- wurtzite beryllium sulphide (space group P6₃mc, no. 186), temperature: 300: HSE06 κL,c (300 K, BTE, HSE06) 128.86 W/(m·K)
- rhombohedral ordered Zr₀.₅Ti₀.₅RuRhAl (space group R3m, no. 160), temperature: 300: HSE06 κL,c (300 K, BTE, HSE06) 23.77 W/(m·K)
- trirutile zinc tantalate, temperature: 300: HSE06 κL,c (300 K, BTE, HSE06) 3.77 W/(m·K)
- rhombohedral Ba₃Lu₂Y₂O₉ (space group R3, no. 146), temperature: 300: HSE06 κL,c (300 K, BTE, HSE06) 1.72 W/(m·K)
- tetragonal ordered BeGe₀.₅Si₀.₅N₂ (space group P-4m2, no. 115), temperature: 300: HSE06 κL,c (300 K, BTE, HSE06) 56.09 W/(m·K)
- monoclinic BaWO₄ (barium tungstate) (space group P2₁/c, no. 14), temperature: 300: HSE06 κL,c (300 K, BTE, HSE06) 1.15 W/(m·K); vs expt.: BaWO4 (I41/a): thermal conductivity = 2.26 W/(m K) (along c, at 323 K, by the laser flash method, on a single crystal)
- orthorhombic KCuO₂ (potassium cuprate(III)) (space group Pmmm, no. 47), temperature: 300: HSE06 κL,c (300 K, BTE, HSE06) 2.61 W/(m·K)
- Si2ON2 (space group Pbcn), temperature: 300: HSE06 κL,c (300 K, BTE, HSE06) 79.27 W/(m·K)
- BN (space group F-43m), temperature: 300, grain: 20: HSE06 κL,c (300 K, BTE, HSE06) 971.21 W/(m·K); vs expt.: thermal conductivity = 6 W/(cm K), or 600 W/(m K) (cubic, polycrystal)
- DyAlWO6 (space group Pna21), temperature: 300: HSE06 κL,c (300 K, BTE, HSE06) 7.88 W/(m·K)
- monoclinic Pt₂GeP₂S (space group P2₁, no. 4), temperature: 300: HSE06 κL,c (300 K, BTE, HSE06) 44.78 W/(m·K)
- sulvanite-type Cu3TaS4 (space group P-43m), temperature: 300: HSE06 κL,c (300 K, BTE, HSE06) 4.80 W/(m·K)